DFT results

Experiment gives unstrained FeNaO2 (R-3m) a saturation moment per atom of 1.25 μB (in a saturating field, pulsed-field magnetization to 25 T). Calculations on FeNaO₂ (space group C2/m) (+0.5% (100) biaxial strain) with DFT (PBE) yield a net magnetic moment of 0.00 μB/atom. With DFT (PBE), we obtain for ordered Zr₀.₇₅Hf₀.₂₅O₂ (space group Amm2) (-1% [100] uniaxial strain) an energy relative to the unstrained cell of 0.803 meV/atom and a uniaxial stress, positive in tension of -2.110 GPa. Calculations on Ag₃Au₃Sn₂ (space group Pm) with PET-OMat-S (machine-learned potential) (remark: without LO-TO splitting) yield a highest zone-center phonon frequency of 168 cm-1. Calculations on Fe₃MnPd₂Pt₂ (space group P4mm) with DFT (PBE) yield a density of 12.09 g/cm³, a mean distance to the nearest neighbour of 2.689 Å, a lattice constant a of 2.756 Å, a lattice constant c of 14.92 Å and a mean distance from the Pt site to its 12 nearest neighbours of 2.718 Å. With DFT (PBE), we obtain for As₂Ga₃P (space group I4̄m2) a density of 4.748 g/cm³, a mean distance to the nearest neighbour of 2.443 Å, a lattice constant a of 4.009 Å, a lattice constant c of 16.97 Å and a mean distance from the Ga site to its 4 nearest neighbours of 2.454 Å. With DFT-LDA, we obtain for CGeSi₆ (space group Pm) (+2.4% [010] uniaxial strain) a density of states within about 0.2 eV of the Fermi level of 0.081 states/eV per atom. Experiment gives AgAsSe2 (R-3m) a volume of 22.54 Å³/atom (diffraction). Calculations on AgAsSe2 (space group P4/mmm) with DFT-LDA yield a volume of 19.9 Å³/atom. Calculations on GePb₃ (space group P4̄m2) (under 2 GPa pressure) with SCAN yield a density of states within about 0.2 eV of the Fermi level of 0.247 states/eV per atom. Calculations on Cs2HgS2O6 (space group R-3m) with MACE-MPA-0+D3(BJ) (machine-learned potential) yield a shear modulus (Hill average) of 7.23 GPa, a Young's modulus (Hill average) of 20.36 GPa, an elastic constant C11 of 70.87 GPa, an elastic constant C12 of 58.91 GPa, an elastic constant C13 of 21.92 GPa and an elastic constant C33 of 34.80 GPa. With DFT (PBE), we obtain for LuO₇Si₂Y (space group C2) a shortest distance from O to its first shell of neighbours of 1.640 Å and a longest distance from O to its first shell of neighbours of 1.650 Å. Calculations on GaInO₃ (space group Cm) (+1.5% [010] uniaxial strain) with PET-OMAD-S (machine-learned potential) yield an energy relative to the unstrained cell of 1.707 meV/atom and a uniaxial stress, positive in tension of 3.050 GPa. With revTPSS, we obtain for Li₂MnO₈V₃ (space group R3m) (-1.5% [0001] uniaxial strain, lateral dimensions fixed) a hole mass (harmonic mean over directions) of 2.070 m_e and a largest spin moment on one atom of 4.185 μB.